| crystal | space group | case | theory | remark | result | experiment |
|---|---|---|---|---|---|---|
| Ta4AlC3 MAX phase | - | - | r2SCAN | - | formation energy -0.6 eV per atom | - |
| La3Si2 | P4/mbm, No. 127 | - | vdW-DF-cx | - | lattice constant a 7.849 Å; lattice constant c 4.374 Å | a = 7.87, c = 4.5 Å |
| NaLuS2 | R-3m | - | HSE06+D3 | - | calculated least direct gap 4.24 eV | - |
| L12 LuPt3 | Pm-3m, No. 221 | - | r²SCAN, corrected for spin-orbit coupling | - | formation energy -1.1 eV per atom | - |
| BaY2ZnO5 | Pnma, No. 62 | - | BLYP | - | electronic permittivity 4.40 | - |
| Pb5Ge3O11 (PGO) | P3, No. 143 | - | vdW-DF3-opt2 | - | volume 17 Å³ per atom | volume = 16.95 Å³/atom (298 K, diffraction) |
| TaFe2 | P63/mmc, No. 194 | - | revTPSS | - | volume 13 Å³ per atom | - |
| CdCl2 | R-3m | - | RPBE | it relaxed far from the starting structure; the highest polar mode's | TO phonon at Γ 193 cm⁻¹ | - |
| Ag6Mo10O33 | P-1, No. 2 | - | r²SCAN0 | - | lattice constant a 7.491 Å; lattice constant b 8.245 Å; lattice constant c 11.275 Å; cell angle α 83.03 degrees; cell angle β 77.04 degrees; cell angle γ 74.00 degrees | - |
| LaNi12B6 | Cmc21, No. 36 | - | PBEsol | - | formation energy -0.4 eV per atom | - |
| PrNi | Cmcm | - | rVV10 | - | formation energy -0.3 eV per atom | formation enthalpy = -56.2 kJ/mol (by direct synthesis calorimetry) |
| tetragonal pentamolybdenum trisilicide | I4/mcm, No. 140 | - | AM05 | - | volume 14 Å³ per atom | volume = 14.17 Å³/atom (diffraction) |
| Ti2AlC MAX phase | P63/mmc | - | LAK | - | lattice constant a 3.070 Å; lattice constant c 13.776 Å | a = 3.056, c = 13.623 Å |
| Li3N (trilithium nitride) | P6/mmm, No. 191 | at the r2SCAN geometry | HSE06 | - | calculated least direct gap 2.23 eV | - |
| gamma′-Ni3Al | Pm-3m | - | vdW-DF2 | - | longitudinal speed of sound 5.88 km/s; transverse speed of sound 3.12 km/s; Debye temperature 445 K | Debye temperature = 360 K (X-ray diffraction) |
| orthorhombic Fe7C3 | Pnma, No. 62 | - | MS2 | - | spin moment of Fe 2.25 μB | - |